Simulation summary

* rhombohedral CsNdO2 (space group R-3m): DFT-PBEsol volume 19.2 Å³ per atom [experiment: CsNdO2 (P63/mmc): volume 20.03 Å³/atom (diffraction)]